First-principles data

With hybrid DFT (HSE06), we obtain for SrCa(O2)2 in C2/m, No. 12 a calculated electronic band gap of 4.5 eV. With r2SCAN+rVV10, we obtain for imiterite (Ag2HgS2) in P21/c a calculated electronic band gap of 0.9 eV. Calculations on CdIn4As4S in R3m (start: HSE06) with GW (G0W0@HSE06) yield a calculated electronic band gap of 0.6 eV. Calculations on K2AsH in Cmcm with hybrid DFT (HSE06) yield a calculated electronic band gap of 1.9 eV. With hybrid DFT (HSE06), we obtain for Rb5DyO4 in Pmmn, No. 59 (remark: 4f levels left out) a calculated electronic band gap of 3.0 eV. Calculations on MgCo in Fd-3m, No. 227 with DFT (r2SCAN) yield a calculated electronic band gap of 0.0 eV. With HSEsol, we obtain for Ag16ZnBe7Si8Te32 in I-4 a calculated electronic band gap of 1.7 eV. With hybrid DFT (HSE06), we obtain for Dion–Jacobson RbLaTa2O7 a calculated electronic band gap of 3.9 eV. When RbLaTa2O7 (P4/mmm) is measured, the optical gap is 3.88 eV (roughly, at an unstated temperature, from a Tauc plot, on a powder). Calculations on CuAs2 in C2/c, No. 15 with DFT (r2SCAN) yield a calculated electronic band gap of 0.0 eV. Calculations on Tl2ErCl5 in Pnma with hybrid DFT (HSE06) (remark: 4f levels left out) yield a calculated electronic band gap of 4.4 eV. With DFT-PBEsol, we obtain for PbSe2 in I4/mcm a calculated electronic band gap of 0.0 eV. Calculations on Cd3BeS4 in I-42m, No. 121 with hybrid DFT (HSE06) yield a calculated electronic band gap of 2.8 eV.